First-principles data

compound, space group, case, method, remark, result, expt.
Cd2SiO4, Fddd, -, RPBE, -, formation energy per atom -1.69 eV/atom, -
ReCl3, R-3m, -, "PET-OMATPES (a learned potential that was trained on r2SCAN), at its own relaxed structure and not DFT's", -, cell volume per atom 27.2 Å^3/atom, volume 26.13 Å³/atom (diffraction)
tetragonal perovskite barium metatitanate, -, -, r2SCANh, -, formation energy per atom -3.43 eV/atom, formation enthalpy -1659.8 kJ/mol (298 K)
tetragonal sodium tetrathioantimonate, "P-42₁c, #114", -, "HSE06, corrected for spin-orbit coupling", -, formation energy per atom -0.86 eV/atom, -
magnetite (Fe3O4), Fd-3m, -, r²SCAN, -, binding energy per atom relative to free atoms 5.25 eV/atom, "cohesive energy 4.97 eV per atom (cubic, atomization enthalpy at 298 K, thermochemical cycle)"
cubic GaMo₄S₈, "F-43m, #216", on the r2SCAN structure, G0W0 from HSE06, -, theoretical direct gap E_g^dir 0.90 eV, -
rhombohedral dirhodium trioxide, "R-3c, #167", on the r2SCAN structure, QSGW with the vertex, -, theoretical bandgap 2.11 eV, "optical gap 1.22 eV (Rh2O3-I, corundum, indirect, weak transition near 830 nm, reflectance)"
spinel CdCr2O4, Fd-3m, -, rVV10, -, Cr spin moment 2.36 μB, -
CeB6, Pm-3m, -, PBE+D3, -, lattice parameter a 4.084 Å, a = 4.137 Å (D2_1)
orthorhombic neodymium ferrite, -, -, HSE06+D3, 4f moments left out, Fe spin moment 3.96 μB, "ordered moment 4.6 μB (orthorhombic perovskite, for Fe, neutron diffraction)"
wittichenite (BiCu₃S₃), -, -, r2SCAN+D4, the highest of several in any direction, LO phonon frequency at Γ 355 1/cm, -
double perovskite lanthanum magnesium titanate, -, on the r2SCAN structure, B3LYP, -, theoretical bandgap 5.21 eV, -
tetragonal spinel zinc manganese oxide, -, -, BLYP, -, Mn spin moment 3.11 μB, -
3R-zirconium(II) chloride, -, -, MS2, -, formation energy per atom -1.82 eV/atom, ZrCl2 (phase not stated): formation enthalpy -520 kJ/mol
type-a potassium trifluorocuprate(II), -, -, revPBE, the highest of several in any direction, LO phonon frequency at Γ 489 1/cm, -
A15 trichromium silicide, -, -, LDA, -, lattice parameter a 4.427 Å, "a = 4.564 Å (A15, X-ray diffraction)"
A-type lanthanum sesquioxide, -, -, optB86b-vdW, -, lattice parameter a 3.926 Å; length of lattice vector c 6.081 Å, "a = 3.937, c = 6.132 Å (P-3m1 lanthanum oxide, powder XRD)"
LiCu3TiS4, P-43m, -, LDA, -, formation energy per atom -0.89 eV/atom, -
ZnCr2O4, Fd-3m, -, revPBE, "of the electrons alone, at long wavelengths", refractive index (RI) 2.43; optical anisotropy Δn 0.000, -
rock-salt magnesium monosulfide, -, -, PBE+D3, -, orientation-averaged shear modulus G 58.5 GPa; isotropic modulus of elasticity E 141 GPa; isotropic Poisson ratio ν 0.209; c11 163 GPa; c12 40.1 GPa; c13 40.1 GPa, -
cubic yttrium sesquioxide, -, -, GGA-PBEsol, -, c33 220 GPa; c44 72.9 GPa; c66 72.9 GPa, "C44 67 GPa (cubic, single crystal, 298 K)"
tetragonal anhydrous lithium hydroxide, "P4/nmm, #129", -, r²SCAN, -, binding energy per atom relative to free atoms 3.89 eV/atom, "cohesive energy 3.8114 eV per atom (single crystal, 0 K)"
sillenite Bi₁₂GeO₂₀, -, -, revPBE, -, theoretical direct gap E_g^dir 2.85 eV, -
tetragonal Hf₃Ge₂, "P4/mbm, #127", -, LDA, -, formation energy per atom -0.78 eV/atom, -